W3Se2Te4 (space group P-6m2), [0001] axis strained uniaxially by -0.8% by r2SCAN+rVV10 -> a 3.453 Å, lattice parameter c 21.36 Å, theoretical density 9.183 g/cm^3, mean nearest-neighbour distance 2.660 Å, d_min(Te–first shell) 2.708 Å, longest center-to-vertex distance in the Te coordination polyhedron 2.708 Å
Cd2PbS3 (space group Imm2) by r2SCAN -> a 4.223 Å, b-axis lattice constant 13.29 Å, lattice parameter c 6.070 Å, theoretical density 5.148 g/cm^3, mean nearest-neighbour distance 2.587 Å
Hf2SnSe6 (space group P-3m1), +1.5% biaxial strain in the (0001) plane by HSE06+D3 -> a 3.820 Å, lattice parameter c 18.90 Å, theoretical density 6.600 g/cm^3, mean nearest-neighbour distance 2.685 Å, d_min(Hf–first shell) 2.677 Å, longest center-to-vertex distance in the Hf coordination polyhedron 2.678 Å
In5AlAs3Bi3 (space group P3m1), [11-20] axis strained uniaxially by -2% by r2SCAN -> a 4.505 Å, theoretical density 6.280 g/cm^3, mean nearest-neighbour distance 2.666 Å, d_min(In–first shell) 2.641 Å, longest center-to-vertex distance in the In coordination polyhedron 2.918 Å, mean transverse normal strain 0.593 %
CsZnAs (space group C2/m), at 1 GPa by r2SCAN -> a 14.28 Å, b-axis lattice constant 4.170 Å, lattice parameter c 6.585 Å, theoretical density 4.787 g/cm^3, mean nearest-neighbour distance 2.821 Å, d_min(As–first shell) 2.409 Å
Mg2BN2Br (space group C2/c), at 4 GPa by r2SCAN -> a 9.086 Å, b-axis lattice constant 6.572 Å, lattice parameter c 6.279 Å, theoretical density 3.171 g/cm^3, mean nearest-neighbour distance 1.787 Å, d_min(B–first shell) 1.329 Å; vs measured: Mg2BN2Br (C2/c): a = 9.151, b = 6.621, c = 6.476 Å (powder diffraction, on the paper's own axes); Mg2BN2Br (monoclinic) at ambient pressure: density 3.004 g/cm³ (powder, X-ray density)
Bi6Ga5In (space group P3m1), under 2 GPa by r2SCAN -> a 4.485 Å, lattice parameter c 21.85 Å, theoretical density 7.491 g/cm^3, mean nearest-neighbour distance 2.723 Å, d_min(Bi–first shell) 2.705 Å, longest center-to-vertex distance in the Bi coordination polyhedron 2.869 Å
Cd2MgS3 (space group I-4m2), [001] axis strained uniaxially by +0.5% by r2SCAN -> a 4.103 Å, lattice parameter c 17.44 Å, theoretical density 3.906 g/cm^3, mean nearest-neighbour distance 2.499 Å, d_min(S–first shell) 2.453 Å, longest center-to-vertex distance in the S coordination polyhedron 2.547 Å
AuZn2Pt (space group P4/mmm) by r2SCAN -> a 2.867 Å, lattice parameter c 7.263 Å, theoretical density 14.54 g/cm^3, mean nearest-neighbour distance 2.689 Å, mean Au–neighbor distance (12 nearest neighbors) 2.816 Å, mean Zn–neighbor distance (12 nearest neighbors) 2.771 Å
orthorhombic PbCsBr3, [001] axis strained uniaxially by +0.8% by r2SCAN -> a 9.821 Å, b-axis lattice constant 4.605 Å, lattice parameter c 17.08 Å, theoretical density 4.987 g/cm^3, mean nearest-neighbour distance 3.117 Å, d_min(Br–first shell) 2.867 Å; vs measured: PbCsBr3 (perovskite, Pnma): a = 5.874 Å (on the paper's own axes); unstrained PbCsBr3 (orthorhombic, Pnma): density 4.87 g/cm³ (300 K)
ordered SnCdS0.5Se1.5 (space group R3m) by r2SCAN -> a 4.107 Å, lattice parameter c 40.08 Å, theoretical density 6.223 g/cm^3, mean nearest-neighbour distance 2.871 Å
VN2F4 (space group P-1) by rVV10 -> a 3.081 Å, theoretical density 2.403 g/cm^3, mean nearest-neighbour distance 1.630 Å
Cs2ZnPo2 (space group P-1) by PBEsol -> a 5.145 Å, b-axis lattice constant 5.985 Å, lattice parameter c 8.669 Å, theoretical density 5.104 g/cm^3, mean nearest-neighbour distance 3.082 Å, mean Zn–neighbor distance (2 nearest neighbors) 2.514 Å
Al2PdPt (space group Fm-3m) by r2SCAN -> a 6.114 Å, theoretical density 10.33 g/cm^3, mean nearest-neighbour distance 2.647 Å
InSiS3 (space group P-31m), biaxial ε∥ = +1%, (0001) plane by HSE06+D3 -> a 6.250 Å, lattice parameter c 6.674 Å, theoretical density 3.517 g/cm^3, mean nearest-neighbour distance 2.243 Å, d_min(In–first shell) 2.671 Å, longest center-to-vertex distance in the In coordination polyhedron 2.671 Å
InRu3Ta2 (space group P4/mmm) by r2SCAN -> a 3.180 Å, lattice parameter c 9.474 Å, theoretical density 13.51 g/cm^3, mean nearest-neighbour distance 2.712 Å
Pt3Ir5 (space group P4/mmm) by r2SCAN -> a 2.741 Å, lattice parameter c 15.57 Å, theoretical density 21.95 g/cm^3, mean nearest-neighbour distance 2.700 Å, d_min(Ir–first shell) 2.660 Å, longest center-to-vertex distance in the Ir coordination polyhedron 2.795 Å
Te (space group P3121) by r2SCAN -> a 4.606 Å, lattice parameter c 5.911 Å, theoretical density 5.854 g/cm^3, mean nearest-neighbour distance 2.833 Å, min. NN distance for Te 2.833 Å; vs measured: a = 4.45 Å (hex), density 6.25 g/cm³ (hexagonal-rhombohedral)
ordered Si0.5Ge0.25Sn0.25 (space group Fmm2), [001] axis strained uniaxially by +1% by r2SCAN -> a 4.043 Å, b-axis lattice constant 9.669 Å, lattice parameter c 10.44 Å, theoretical density 4.029 g/cm^3, mean nearest-neighbour distance 2.450 Å, d_min(Ge–first shell) 2.429 Å
Hg4S3Te (space group Pmn21) by r2SCAN -> a 8.591 Å, b-axis lattice constant 7.449 Å, lattice parameter c 7.049 Å, theoretical density 7.555 g/cm^3, mean nearest-neighbour distance 2.600 Å, mean Hg–neighbor distance (4 nearest neighbors) 2.640 Å
ZnNbTi2 (space group Cmmm) by PBEsol -> a 4.598 Å, b-axis lattice constant 4.584 Å, lattice parameter c 6.054 Å, theoretical density 6.613 g/cm^3, mean nearest-neighbour distance 2.744 Å, mean Nb–neighbor distance (8 nearest neighbors) 2.745 Å
BiSnO2Br (space group I4mm) by r2SCAN+rVV10 -> a 3.899 Å, lattice parameter c 13.07 Å, theoretical density 7.349 g/cm^3, mean nearest-neighbour distance 2.472 Å
GaW2Si3 (space group P4mm) by r2SCAN -> a 3.216 Å, lattice parameter c 8.038 Å, theoretical density 10.42 g/cm^3, mean nearest-neighbour distance 2.610 Å
GaZnAg2 (space group Fmmm) by r2SCAN -> a 5.761 Å, b-axis lattice constant 5.768 Å, lattice parameter c 7.804 Å, theoretical density 8.986 g/cm^3, mean nearest-neighbour distance 2.821 Å, mean Ga–neighbor distance (12 nearest neighbors) 2.842 Å
Ca8N4Se (space group F-43m) by HSE06 -> a 10.62 Å, theoretical density 2.524 g/cm^3, mean nearest-neighbour distance 2.481 Å, mean Ca–neighbor distance (3 nearest neighbors) 2.466 Å
BeCdSeTe (space group Pmm2) by r2SCAN -> a 4.054 Å, b-axis lattice constant 4.142 Å, lattice parameter c 6.065 Å, theoretical density 5.348 g/cm^3, mean nearest-neighbour distance 2.447 Å, d_min(Te–first shell) 2.467 Å
MgCdZn4O6 (space group P3m1) by r2SCAN -> a 3.284 Å, lattice parameter c 16.03 Å, theoretical density 5.481 g/cm^3, mean nearest-neighbour distance 1.982 Å
SnTiBa2O6 (space group Fm-3m) by HSE06 -> a 8.096 Å, theoretical density 6.726 g/cm^3, mean nearest-neighbour distance 2.162 Å, mean Ba–neighbor distance (12 nearest neighbors) 2.863 Å
SrAlGaB2O7 (space group R3) by HSE06 -> a 4.919 Å, lattice parameter c 24.59 Å, theoretical density 3.074 g/cm^3, mean nearest-neighbour distance 1.548 Å, d_min(B–first shell) 1.369 Å, longest center-to-vertex distance in the B coordination polyhedron 1.370 Å
ZrTiCu (space group P4/nmm) by r2SCAN -> a 3.073 Å, lattice parameter c 10.89 Å, theoretical density 6.543 g/cm^3, mean nearest-neighbour distance 2.722 Å
Mo2WTaN4 (space group P-3m1), under 3 GPa by r2SCAN -> a 2.846 Å, lattice parameter c 11.53 Å, theoretical density 12.58 g/cm^3, mean nearest-neighbour distance 2.167 Å, d_min(Ta–first shell) 2.240 Å, longest center-to-vertex distance in the Ta coordination polyhedron 2.240 Å
CuAuY2Ge2 (space group P3m1) by PBEsol -> a 4.331 Å, lattice parameter c 7.131 Å, theoretical density 8.364 g/cm^3, mean nearest-neighbour distance 2.677 Å